| Crystal | Symmetry | Case | measured | Method | Remark | Result |
|---|---|---|---|---|---|---|
| H-phase Ti2CS | - | - | - | OFR2 | - | second-order elastic constant C33 376 GPa; second-order elastic constant C44 167 GPa; second-order elastic constant C66 123 GPa |
| tetragonal ThOTe | P4/nmm | - | - | r2SCAN0 | it relaxed far from the starting structure | formation energy per atom -3.0 eV atom⁻¹ |
| KCl | - | - | longitudinal speed of sound = 3.88 km/s (sylvite), transverse speed of sound = 2.183 km/s (rock salt, single crystal, 297 K, Hill average of single-crystal elastic constants, resonance), Debye temperature = 231 K (calorimetric, from low-temperature T^3 dependence) | BLYP | - | longitudinal sound speed cl 3.82 km s⁻¹; shear-wave speed 2.21 km s⁻¹; Debye temperature 223 K |
| Nb4AlC3 MAX phase | - | - | - | revTPSS | - | second-order elastic constant C33 361 GPa; second-order elastic constant C44 172 GPa; second-order elastic constant C66 156 GPa |
| thortveitite-type Mn2P2O7 | C2/m | - | a = 6.62, b = 8.578, c = 4.538 Å (powder, 296 K, X-ray diffraction, on the paper's own axes) | r2SCAN+U | - | lattice parameter along the a axis 6.646 Å; unit cell dimension b 8.598 Å; lattice parameter c 4.550 Å; lattice angle β 102.63 ° |
| B2 ScCu | - | - | - | PET-MAD (a learned potential that was trained on r2SCAN), at its own relaxed structure and not DFT's | - | formation energy per atom -0.3 eV atom⁻¹ |
| KIO4 | I41/a | - | static permittivity = 5.09 (scheelite structure, polycrystal, 298 K) | GGA-PBE | - | static dielectric constant κ 6 |
| Ta4AlC3 | P63/mmc | - | - | r2SCAN+D4 | the same as without the splitting, since it is a metal in r²SCAN+D4 | highest zone-centre mode frequency (LO/TO splitting included) 718 cm⁻¹ |
| fluorite CdF2 | Fm-3m | - | zone-centre TO phonon = 209 cm⁻¹ (fluorite, 298 K) | SCAN | - | Γ-point TO mode frequency 211 cm⁻¹ |
| orthorhombic CsSCN | Pnma | - | - | HSEsol | - | calculated min. direct gap 5.42 eV |
| rutile MgF2 | - | - | C33 = 199 GPa (tetragonal, single crystal, 298 K), C44 = 56.7 GPa (sellaite, single crystal), C66 = 97.8 GPa (single crystal, 298 K, ultrasonic pulse) | BEEF-vdW | - | second-order elastic constant C33 191 GPa; second-order elastic constant C44 52.3 GPa; second-order elastic constant C66 85.0 GPa |
| orthorhombic DyFeO3 | Pnma | - | DyFeO3 (Pnma): band gap = 2.1 eV (nanostructure) | r2SCANh | 4f levels left out | calculated energy band gap 3.1 eV |
| beta-CdP2 | - | - | a = 5.29, c = 19.74 Å (tetragonal, ZnP2 type) | PBE+D3 | - | lattice parameter along the a axis 5.274 Å; lattice parameter c 19.767 Å |
| orthorhombic Ba2YInTe5 | Cmc2_1 | lattice parameters and atomic positions from r2SCAN+rVV10 | band gap = 1.36 eV (powder, diffuse reflectance) | G₀W₀@r2SCAN, plus r2SCAN's shift by spin-orbit coupling | - | calculated energy band gap 1.6 eV |
| pyrite-type RhSe2 | Pa-3 | - | - | r²SCAN | - | formation energy per atom -0.5 eV atom⁻¹ |
| hcp Ho | - | - | C33 = 77.6 GPa (hcp, single crystal, 300 K), C44 = 25.9 GPa (hexagonal, single crystal, 298 K) | optB88-vdW | - | second-order elastic constant C33 89.9 GPa; second-order elastic constant C44 26.4 GPa; second-order elastic constant C66 26.2 GPa |